1. Li3N (space group P6/mmm): HSE06@PBE calculated energy band gap 2.03 eV; vs expt.: band gap = 2.2 eV (300 K)
2. rock-salt InN (space group Fm$\bar{3}$m, No. 225), -2.25% equibiaxial strain in (001): DFT-LDA calculated energy band gap 0.32 eV; vs expt.: unstrained InN (P63mc): band gap = 0.7 eV (photoluminescence)
3. ScBi2FeO6 (space group R3), +3% biaxial strain in the (0001) plane: PBE0 calculated energy band gap 4.05 eV
4. orthorhombic Mn-Fe-Co-Ni compound MnFe$_2$Co$_2$Ni$_7$ (space group Pmmm, No. 47): DFT (PBE) calculated energy band gap 0.00 eV
5. cubic rubidium chloride RbCl (space group Pm$\bar{3}$m, No. 221): GW (G₀W₀@LDA) calculated energy band gap 7.74 eV; vs expt.: RbCl (rock salt, Fm-3m): band gap = 8.5 eV (mostly low-temperature values)
6. trigonal GeSi$_2$ (space group P$\bar{3}$m1, No. 164), -2% equibiaxial strain in (0001): HSE06@PBE calculated energy band gap 0.92 eV
7. SnF2 (space group P41212), started as P41212: HSE06@PBE calculated energy band gap 4.15 eV
8. tetragonal ordered Hf$_{0.25}$Zr$_{0.75}$O$_2$ (space group I$\bar{4}$2m, No. 121), +2.25% (001) biaxial strain, out-of-plane dimension fixed: DFT (PBE) calculated energy band gap 3.80 eV